Simulation summary

r²SCAN+U predicts that F$_{3}$FeNa$_{4}$O$_{2}$ in C2/m has an energy of formation of -2.45 eV/atom. r²SCAN+D3 gives Br in R$\bar{3}$m a volume of 27.2 Å³/atom. Experimentally, Br (Cmce) has a volume of 31.89 Å³/atom (5 K, diffraction).